[PBE+D3(BJ)] Ge₃Si₃N₈ in P-6, neutral point defect Oᵢ, 28-atom cell: theoretical largest energy gap near the Fermi level = 3.089 eV, theoretical E_LUMO − E_HOMO = 3.089 eV
[r2SCAN+D3(BJ)] ScGe₂NbO₈ in I-4: theoretical largest energy gap near the Fermi level = 3.417 eV, theoretical E_LUMO − E_HOMO = 3.417 eV
[HSE06@PBE] tantalum pentoxide in Cmmm, point defect P(O) (site 3 of 3), 10% P: theoretical largest energy gap near the Fermi level = 1.821 eV, theoretical E_LUMO − E_HOMO = 1.821 eV, M_tot per cell = 1 μB, maximum local spin moment = 0.312 μB; vs measured: undoped Ta2O5 (Amm2): band gap = 4.0 eV (powder, diffuse reflectance)
[mBJ] chalcopyrite zinc tin antimonide, point defect Ag(Zn), 10% Ag: theoretical largest energy gap near the Fermi level = 0.345 eV, theoretical E_LUMO − E_HOMO = 0.000 eV; vs measured: undoped ZnSnSb2 (I-42d): band gap = 0.4 eV